DFT results

hybrid DFT (HSE06) predicts that Ba4Sb2Te (Cc, #9) has a calculated least direct gap of 1.55 eV and a calculated band gap with spin-orbit coupling of 1.36 eV. hybrid DFT (HSE06) gives SnSi7 (P63mc, #186) a calculated least direct gap of 0.54 eV and a calculated band gap with spin-orbit coupling of 0.49 eV. hybrid DFT (HSE06) predicts that Cm3NbO7 (C2221) has a calculated least direct gap of 3.71 eV. DFT (r2SCAN) gives Ca4BaO5 (I4/m, #87) a calculated least direct gap of 2.97 eV. hybrid DFT (HSE06) predicts that VTi4Th2Ca2RbO16 (P-1, #2) has a calculated least direct gap of 1.83 eV. hybrid DFT (HSE06) predicts that SnGe2O6 (P42/mnm) has a calculated least direct gap of 3.24 eV and a calculated band gap with spin-orbit coupling of 3.24 eV. hybrid DFT (HSE06) gives Pd3TeO6 (Ia-3) a calculated least direct gap of 0.58 eV. hybrid DFT (HSE06) predicts that InNaTe2 (R-3m, #166) has a calculated least direct gap of 0.87 eV and a calculated band gap with spin-orbit coupling of 0.34 eV. hybrid DFT (HSE06) predicts that SnPtO4 (Pnma, #62) has a calculated least direct gap of 3.14 eV and a calculated band gap with spin-orbit coupling of 3.18 eV. hybrid DFT (HSE06) predicts that NaRbGe2O5 (P21/c, #14) has a calculated least direct gap of 4.82 eV, a calculated band gap with spin-orbit coupling of 4.82 eV, a density of 3.84 g/cm³ and an energy above competing phases of 2 meV/atom. hybrid DFT (HSE06) predicts that cinnabar-type HgSe has a calculated least direct gap of 1.84 eV and a calculated band gap with spin-orbit coupling of 1.78 eV. In experiments on HgSe (F-43m), the band gap is 0.0 eV (zero-gap material). hybrid DFT (HSE06) gives Sr4Ni3O10 (P21/c) a calculated least direct gap of 2.26 eV. hybrid DFT (HSE06) gives HgIn2S4 (Fd-3m) a calculated least direct gap of 1.70 eV and a calculated band gap with spin-orbit coupling of 1.42 eV. As measured, it has a smallest direct gap of 1.75 eV (optical reflection) and a band gap of 1.64 eV (300 K, optical transmission). hybrid DFT (HSE06) predicts that NbCs2I4F2 (I4/mmm, #139) has a calculated least direct gap of 2.72 eV and a calculated band gap with spin-orbit coupling of 2.68 eV. hybrid DFT (HSE06) gives CdLi4Ge2TeSe6 (Cc, #9) a calculated least direct gap of 2.57 eV and a calculated band gap with spin-orbit coupling of 2.41 eV. hybrid DFT (HSE06) predicts that YAG (Y3Al5O12) (Ia-3d) has a calculated least direct gap of 6.25 eV. Measurements on it find an optical gap of 6.2 eV (garnet, approximate, ultraviolet absorption). DFT (r2SCAN) gives Mo4Cs5AsO16 (P-1, #2) a calculated least direct gap of 3.77 eV. hybrid DFT (HSE06) predicts that ZnBaOS (Cmcm, #63) has a calculated least direct gap of 3.65 eV, a calculated band gap with spin-orbit coupling of 3.40 eV, a density of 5.31 g/cm³ and an energy above competing phases of 2 meV/atom. As measured, it has a band gap of 3.9 eV (powder, diffuse reflectance). hybrid DFT (HSE06) gives AlGa4N5 (I-4m2, #119) a calculated least direct gap of 3.21 eV and a calculated band gap with spin-orbit coupling of 3.20 eV. Experiment gives Al0.2Ga0.8N (alloy, P63mc) an optical gap of 3.88 eV (film, 298 K, n-type, on sapphire, transmission cut-off near 320 nm, optical transmission). Experiment gives Al0.2Ga0.8N (alloy, wurtzite, P63mc) a band gap of 3.88 eV (film, 295 K, optical transmission). hybrid DFT (HSE06) predicts that CdMgCa3O5 (P3m1, #156) has a calculated least direct gap of 2.82 eV. hybrid DFT (HSE06) predicts that GeSb2Se4 (R3m, #160) has a calculated least direct gap of 0.32 eV and a calculated band gap with spin-orbit coupling of 0.08 eV. hybrid DFT (HSE06) predicts that Ba7Bi2O12 (R32) has a calculated least direct gap of 3.12 eV and a calculated band gap with spin-orbit coupling of 3.13 eV. hybrid DFT (HSE06) predicts that AlZn2Mg5SbTe7 (Pmm2, #25) has a calculated least direct gap of 2.51 eV. hybrid DFT (HSE06) gives KB4C2N3 (Cmcm, #63) a calculated least direct gap of 2.68 eV.